* ScGe2SbTe5 in P3m1, at 2 GPa: r2SCAN+rVV10 computed lowest direct band-gap energy E<sub>dir</sub> 0.262 eV
* N2O in Pnma, +1.12% shear strain between [001] and [100]: rev-vdW-DF2 computed lowest direct band-gap energy E<sub>dir</sub> 5.754 eV
* Sn<sub>3</sub>HfS<sub>6</sub>Se<sub>2</sub> in #5, keeping the TiSn<sub>3</sub>S<sub>6</sub>Se<sub>2</sub> lattice: HSE06 computed lowest direct band-gap energy E<sub>dir</sub> 0.898 eV
* Ga6NP5 in P3m1, -0.5% biaxial strain in the (0001) plane: HSE06 computed lowest direct band-gap energy E<sub>dir</sub> 0.408 eV
* Sr4AgAuO6 in Cmcm, at 20 GPa: HSE06 computed lowest direct band-gap energy E<sub>dir</sub> 2.788 eV
* Lu<sub>4</sub>AgLi<sub>3</sub>Te<sub>8</sub> in #164: SCAN computed lowest direct band-gap energy E<sub>dir</sub> 1.156 eV
* ZnTe in P6422, -3% biaxial strain in the (10-10) plane: QSGW computed lowest direct band-gap energy E<sub>dir</sub> 1.684 eV; vs observed: unstrained ZnTe (cubic, F-43m): band gap = 2.26 eV (300 K)
* β-InSe, +1% [0001] uniaxial strain: GW (G0W0 from HSE06) computed lowest direct band-gap energy E<sub>dir</sub> 1.640 eV; vs observed: unstrained InSe (P63/mmc): band gap = 1.27 eV (300 K, optical absorption)
* HfCaN<sub>2</sub> in #129: HSE06 computed lowest direct band-gap energy E<sub>dir</sub> 2.863 eV, median of the optical transition energies 7.368 eV
* AuCd2InS4 in I-42m: revM06 computed lowest direct band-gap energy E<sub>dir</sub> 2.538 eV
* Lu3O4Br in P4/mmm: r²SCAN computed lowest direct band-gap energy E<sub>dir</sub> 1.965 eV
* Ca<sub>2</sub>GeS<sub>4</sub> in #11: HSE06 computed lowest direct band-gap energy E<sub>dir</sub> 3.383 eV
* InAlSbAs in Pmm2, on the lattice of InGaSbAs: HSE06 computed lowest direct band-gap energy E<sub>dir</sub> 0.992 eV
* HfGeO<sub>4</sub> in #12: GW (G0W0 from HSE06) computed lowest direct band-gap energy E<sub>dir</sub> 6.574 eV, median of the optical transition energies 12.51 eV
* ZrTi3O8 in Pm, +1.2% uniaxial strain along [010]: DD-RSH-CAM computed lowest direct band-gap energy E<sub>dir</sub> 5.229 eV
* YIn3B4O12 in R32, at 16 GPa: MS0 computed lowest direct band-gap energy E<sub>dir</sub> 4.983 eV
* Ag<sub>3</sub>NaFr<sub>4</sub>S<sub>4</sub> in #12: GGA-PBEsol computed lowest direct band-gap energy E<sub>dir</sub> 1.880 eV
* rutile MgF<sub>2</sub> in #136, +2% isotropic strain within the (110) plane: QSGW computed lowest direct band-gap energy E<sub>dir</sub> 13.53 eV; vs observed: unstrained MgF2 (P42/mnm): band gap = 12.4 eV (reflectance)
* BiLaPb<sub>2</sub>O<sub>6</sub> in #12: HSE06 computed lowest direct band-gap energy E<sub>dir</sub> 2.825 eV
* PbHfSe3 in Pm-3m: HSE06 computed lowest direct band-gap energy E<sub>dir</sub> 0.925 eV
* HfZnO<sub>3</sub> in #140: mBJ computed lowest direct band-gap energy E<sub>dir</sub> 3.011 eV
* ScOBr in #12: DD-r2SCANH computed lowest direct band-gap energy E<sub>dir</sub> 6.081 eV
* ordered Sn<sub>0.5</sub>Ge<sub>0.5</sub>O<sub>2</sub> in #65: SCAN computed lowest direct band-gap energy E<sub>dir</sub> 1.645 eV
* HgMg<sub>5</sub>S<sub>4</sub>Se<sub>2</sub> in #156, (11-20)-plane biaxial strain: -4.5%, cell clamped out of plane: B1WC computed lowest direct band-gap energy E<sub>dir</sub> 2.351 eV, median of the optical transition energies 7.742 eV